First-principles data

| compound | symmetry | system | theory | result | lab value |
|---|---|---|---|---|---|
| InTlMg2I8 | Cmmm | - | PBEsol | unit-cell parameter a 9.949 Å; lattice constant b 10.20 Å; length of lattice vector c 9.033 Å; volumetric mass density 5.010 g/cc; average nearest-neighbor distance ⟨dNN⟩ 2.950 Å | - |
| Co9Y4Si5 | R-3m | - | PBE | unit-cell parameter a 5.187 Å; length of lattice vector c 32.83 Å | - |
| AlYSe3 | Imma | - | PBEsol | unit-cell parameter a 6.779 Å; lattice constant b 9.973 Å; length of lattice vector c 6.784 Å; volumetric mass density 5.110 g/cc; average nearest-neighbor distance ⟨dNN⟩ 2.589 Å; shortest interatomic distance involving Al 2.498 Å | - |
| PbAu4GeP4 | Amm2 | under biaxial strain of +1.5% in the (010) plane | PBE | unit-cell parameter a 11.39 Å; lattice constant b 3.221 Å; length of lattice vector c 11.63 Å; volumetric mass density 9.271 g/cc; average nearest-neighbor distance ⟨dNN⟩ 2.399 Å; min. P–1NN distance 2.212 Å | - |
| SrP2Cr2O8 | P1 | - | PBE+U | unit-cell parameter a 4.897 Å; lattice constant b 5.063 Å; length of lattice vector c 7.978 Å | - |
| HfTiSi | P6_3/mmc | - | PBEsol | unit-cell parameter a 4.491 Å; length of lattice vector c 5.574 Å; volumetric mass density 8.679 g/cc; average nearest-neighbor distance ⟨dNN⟩ 2.658 Å; min. Hf–1NN distance 2.787 Å; longest center-to-vertex distance in the Hf coordination polyhedron 2.944 Å | - |
| alpha-quartz germanium(IV) oxide | P3_221 | under biaxial strain of +1.2% in the (0001) plane | PBE | unit-cell parameter a 5.149 Å; length of lattice vector c 5.731 Å; volumetric mass density 3.961 g/cc; average nearest-neighbor distance ⟨dNN⟩ 1.766 Å; min. O–1NN distance 1.766 Å; longest center-to-vertex distance in the O coordination polyhedron 1.771 Å | unstrained GeO2 (alpha-quartz type, P3221): a = 4.987, c = 5.652 Å (300 K, diffraction); unstrained GeO2 (hexagonal, α-quartz type, P3121): density 4.228 g/cm³ |
| AlCuTi2 | Cmmm | under 2 GPa pressure | r²SCAN | unit-cell parameter a 5.370 Å; lattice constant b 7.688 Å; length of lattice vector c 2.877 Å; volumetric mass density 5.207 g/cc; average nearest-neighbor distance ⟨dNN⟩ 2.685 Å; min. Cu–1NN distance 2.685 Å | - |
| titanium monosilicide | Cmmm | - | PBEsol | unit-cell parameter a 3.631 Å; lattice constant b 4.106 Å; length of lattice vector c 3.786 Å; volumetric mass density 4.470 g/cc; average nearest-neighbor distance ⟨dNN⟩ 2.623 Å; min. Si–1NN distance 2.623 Å | TiSi (yeite, FeB type, Pnma): density 4.24 g/cm³ (single crystal, calculated from EBSD cell and empirical formula) |
| Al2NP | P3m1 | - | LDA | unit-cell parameter a 3.435 Å; length of lattice vector c 5.733 Å; volumetric mass density 2.804 g/cc; average nearest-neighbor distance ⟨dNN⟩ 2.013 Å; min. P–1NN distance 2.233 Å; longest center-to-vertex distance in the P coordination polyhedron 2.343 Å | - |
| SrLi4Se2Br2 | P4/mmm | - | PBE | unit-cell parameter a 4.555 Å; length of lattice vector c 11.32 Å; volumetric mass density 3.063 g/cc; average nearest-neighbor distance ⟨dNN⟩ 2.645 Å; min. Br–1NN distance 2.870 Å; longest center-to-vertex distance in the Br coordination polyhedron 3.221 Å | - |
| NbTaAg2S6 | P4/m | under 6 GPa pressure | PBE | unit-cell parameter a 6.418 Å; length of lattice vector c 4.657 Å; volumetric mass density 5.903 g/cc; average nearest-neighbor distance ⟨dNN⟩ 2.445 Å; mean Ag-site bond distance (CN = 4) 2.718 Å | - |